Calculated properties

Formula & Space group & System & Theory & Remark & Highest phonon wavenumber at q = 0 (without LO–TO splitting) [cm-1] & experimental value \\
\hline
tetragonal C$_{4}$NbV$_{4}$ & I4/m & - & HSE06 & without LO-TO splitting & 733 & - \\
AgCu3O2 & P2 & - & PBEsol & without LO-TO splitting & 669 & - \\
tetragonal RuV$_{2}$ & P4/mmm & - & SevenNet-l3i5 (machine-learned potential) & without LO-TO splitting & 278 & - \\
cubic CdTe & - & ε_[110] = -1.6%, uniaxial & bond-order (force field) & without LO-TO splitting & 186 & unstrained CdTe (F-43m): highest zone-centre phonon = 141 cm⁻¹ (Raman scattering) \\
Pb2Si3Ge5 & R3m & - & r2SCAN & without LO-TO splitting & 387 & - \\
triclinic Cd$_{2}$Mg$_{3}$Se$_{6}$Zn & P1 & - & MACE-MPA-0 (machine-learned potential) & without LO-TO splitting & 266 & - \\
D022 VNi3 & I4/mmm & +1.5% biaxial strain in the (001) plane & PET-OMAD-S (machine-learned potential) & without LO-TO splitting & 267 & - \\
Ag2Ga2SeSTe2 & C2 & - & PBE0+SOC & without LO-TO splitting & 325 & - \\
tetragonal Cd$_{2}$HgS$_{2}$Se & I-4m2 & - & LDA & without LO-TO splitting & 285 & - \\
Mg2ZnSeTe2 & I-4m2 & - & PBEsol & without LO-TO splitting & 295 & - \\
trigonal Al$_{2}$InP$_{3}$ & P3m1 & at 2 gigapascals & r2SCAN & without LO-TO splitting & 458 & - \\
CoB2O4 & C2/c & - & HISS & not the ground state; doubtful: the run may have ended in a false, metastable or unconverged electronic or spin state; without LO-TO splitting & 1201 & - \\
MgCu2GeTe4 & I-42m & - & PBEsol & without LO-TO splitting & 259 & - \\
tetragonal ordered Rb$_{0.5}$K$_{1.5}$S & P-4m2 & - & PBEsol & without LO-TO splitting & 186 & - \\
NbSi3C4 & R3m & - & r2SCAN & without LO-TO splitting & 843 & - \\
cubic AsSiW$_{6}$ & Pm-3 & - & PBEsol & without LO-TO splitting & 301 & - \\
CsVTe3 & C2221 & - & PBEsol & without LO-TO splitting & 310 & - \\
hexagonal Si$_{2}$Y & P6/mmm & ε_[0001] = +1.6%, uniaxial & LDA & without LO-TO splitting & 432 & - \\
wurtzite-derived Mg$_{2}$N$_{3}$P & - & ε_[001] = +1%, uniaxial & PBEsol & without LO-TO splitting & 985 & - \\
α-AgGaO$_{2}$ & - & ε_[11-20] = -1%, uniaxial & HSE06 & without LO-TO splitting & 677 & unstrained AgGaO2 (3-layer polytype, R-3m): highest zone-centre phonon = 674 cm⁻¹ (powder, Raman) \\
triclinic O$_{8}$V$_{2}$Zn$_{3}$ & P-1 & at 5 gigapascals & Hartree-Fock & without LO-TO splitting & 1046 & - \\
tetragonal CuNi$_{2}$Sn & I4/mmm & ε$_{biax}$ = +1% in the (001) plane & HSE06 & doubtful: it relaxed to a cell whose proportions differ from the given one's by over 8%; without LO-TO splitting & 233 & - \\
tetragonal GaN & P4$_{2}$/mnm & at 4 gigapascals & r2SCAN & without LO-TO splitting & 772 & GaN (F-43m) at ambient pressure: highest zone-centre phonon = 552 cm⁻¹ \\
monoclinic CaS$_{2}$Se$_{3}$Sr$_{4}$ & Cm & - & r2SCAN & without LO-TO splitting & 229 & - \\
tetragonal PdRhTi$_{4}$ & P4/mmm & ε$_{biax}$ = -3% in the (001) plane & r2SCAN & without LO-TO splitting & 331 & - \\
monoclinic InS$_{4}$Sb & C2/m & - & r2SCAN & without LO-TO splitting & 341 & - \\
zinc-blende InSb & F-43m & ε$_{biax}$ = +3% in the (001) plane & PBEsol & without LO-TO splitting & 168 & unstrained InSb (zinc blende, F-43m): highest zone-centre phonon = 180 cm⁻¹ (Raman spectroscopy) \\
tetragonal Au$_{2}$IK$_{3}$ & P4/mmm & - & SevenNet-0 (machine-learned potential) & without LO-TO splitting & 123 & - \\
tetragonal Cl$_{5}$Cs$_{2}$GeI & I4mm & - & PET-OMAD-S (machine-learned potential) & without LO-TO splitting & 296 & - \\
rhombohedral F$_{6}$MoV & R-3 & ε = +2.25% along [11-20], all other strain components zero & HSE06 & without LO-TO splitting & 628 & - \\
orthorhombic NbTa$_{3}$Ti$_{2}$W$_{6}$ & Immm & - & r2SCAN & without LO-TO splitting & 282 & - \\
berndtite (S$_{2}$Sn) & P-3m1 & ε$_{biax}$ = -0.8% in the (10-10) plane & BEEF-vdW & without LO-TO splitting & 331 & unstrained S2Sn (P-3m1): highest zone-centre phonon = 339 cm⁻¹ (single crystal, room-temperature far-infrared reflectivity) \\